Computed values

| Crystal | Space group | Case | Method | Remark | Result | observed |
|---|---|---|---|---|---|---|
| GdSn | Pm-3m | on the lattice of LaSn | PBEsol+U | - | average Fermi velocity 4.228 10⁵ m/s; DOS spin polarization near EF 49.16 %; maximum local spin moment 7.042 μ_B | - |
| Hg2Cd2S3Se | Pmm2 | - | GGA-PBEsol | - | cell volume per atom 26.0 Å³ per atom | - |
| ZrPt6Al | P4/mmm | - | GGA-PBEsol | without LO-TO splitting | ω_max(Γ) 252 cm-1 | - |
| Cs2KTbCl6 | P4/mmm | P4/mmm order with 67% unlike pairs | GGA-PBEsol | - | ρ 3.276 g/cm3; mean nearest-neighbour (NN) spacing 2.904 angstrom | - |
| Sn3Zn3Se4Te2 | P3m1 | - | r²SCAN | - | formation energy per atom -0.40 eV/atom | - |
| FeCoNi2 | Imm2 | on the lattice of RuCoNi2 | GGA-PBEsol | - | mean nearest-neighbour (NN) spacing 2.497 angstrom; avg. NN distance at the Fe site (12 neighbors) 2.517 angstrom | - |
| LuFeSi | Cmcm | - | GGA-PBEsol | - | ρ 9.212 g/cm3; mean nearest-neighbour (NN) spacing 2.512 angstrom; length of lattice vector a 3.337 angstrom; lattice constant b 10.36 angstrom; unit cell dimension c 5.402 angstrom; d_min(Fe–any atom) 2.354 angstrom | - |
| SnIn2Se2Te2 | I-4m2 | - | WC | - | DOS near EF (about ±0.2 eV) 0.324 states/eV per atom | - |
| C7H10O5 | P1 | at 1 GPa | rVV10 | - | cell volume per atom 7.9 Å³ per atom | C7H10O5 (P1) at ambient pressure: volume = 8.71 Å³/atom (100 K, diffraction) |
| Cu7In | Fm-3m | - | PET-OMat-S (machine-learned potential) | - | longitudinal wave velocity of the polycrystalline aggregate 4.445 km/s; transverse elastic wave velocity in the polycrystal 2.130 km/s; elastic Debye temperature θD 302.5 K | - |
| VRu5ZrN7 | R3m | - | MACE-MPA-0 (machine-learned potential) | - | formation energy per atom 0.05 eV/atom | - |
| La2CdZnP2O2 | P-4m2 | - | GGA-PBEsol | without LO-TO splitting | ω_max(Γ) 432 cm-1 | - |
| Mn4Pt2CuAg | C222 | +2% biaxial strain in the (001) plane | HISS | - | computed energy band gap 0.00 eV | - |
| Ni7Ag | Fm-3m | on the lattice of Cu7Ag | HSE06 | doubtful: the cells may be in different spin or electronic states, so their differences needn't come from the stated change | DOS near EF (about ±0.2 eV) 0.443 states/eV per atom; DOS spin polarization near EF -41.09 %; maximum local spin moment 1.047 μ_B | - |
| chloranil (C6Cl4O2) | - | +3% biaxial strain in the (001) plane | SCAN0 | - | computed minimum direct band gap 3.535 eV | - |
| NaInGeS4 | I-4 | - | GGA-PBEsol | - | bulk modulus B0 22 GPa | - |
| TaPd3 | Pmmn | on the lattice of TaNi3 | GGA-PBEsol | - | elastic Debye temperature θD 488.8 K | - |
| GaB3N2P2 | - | sheet | WC | - | conduction band minimum below the vacuum level 3.49 eV | - |
| B5AlSb3As3 | P3m1 | - | GGA-PBEsol | - | DOS near EF (about ±0.4 eV) 0.207 states/eV per atom | - |
| Cr2ZrS4 | C2/m | spins alternating (001) planes | HSE06 | - | maximum local spin moment 3.369 μ_B | - |
| C4H12Br4FeP | F-43m | at 1 GPa | GW (G0W0 from r2SCAN) | - | computed energy band gap 4.24 eV | - |
| C8H12 | C2/c | - | PET-MAD-S 1.6+D3(BJ) (machine-learned potential) | - | cell volume per atom 8.0 Å³ per atom | volume = 7.89 Å³/atom (133 K, diffraction) |
| Fe3CuN | Pm-3m | - | rSCAN | - | DOS near EF (about ±0.2 eV) 0.670 states/eV per atom; DOS spin polarization near EF -75.44 %; maximum local spin moment 2.698 μ_B | - |
| CoNi5 | P4/mmm | +1% biaxial strain in the (001) plane | MEAM (force field) | - | cell volume per atom 11.0 Å³ per atom | - |
| C4HN5 | P21/c | +2.4% biaxial strain in the (010) plane | r2SCAN+rVV10 | - | computed energy band gap 4.30 eV | - |
| NbPt3 | P21/m | at 15 GPa | LDA | - | DOS near EF (about ±0.4 eV) 0.505 states/eV per atom | - |
| wurtzite mercury sulfide | - | - | RPA@r2SCAN | - | formation energy per atom -0.23 eV/atom | HgS (P3121): formation enthalpy = -58.2 kJ/mol (298 K, red form) |
| Co2AlSn | I4/mmm | - | PET-OMat-S (machine-learned potential) | - | formation energy per atom -0.20 eV/atom | - |
| In2S2Se | R-3m | - | rev-vdW-DF2 | - | lowest zone-center optical phonon frequency (negative if imaginary) -53.55 cm-1 | - |
| KRhSe2 | R-3m | - | GGA-PBEsol | - | bulk modulus B0 58 GPa | - |
| oxygen (O) | P41212 | - | optB86b-vdW | - | maximum local spin moment 0.814 μ_B; structural energy difference relative to the C2/m form 4.80 meV atom⁻¹ | - |
| RuCoNiSi6 | Imm2 | at 6 GPa | r²SCAN | - | length of lattice vector a 3.738 angstrom; lattice constant b 5.513 angstrom; unit cell dimension c 11.35 angstrom; ρ 5.497 g/cm3; mean nearest-neighbour (NN) spacing 2.297 angstrom; shortest Si–X distance (X in the first shell) 2.279 angstrom | - |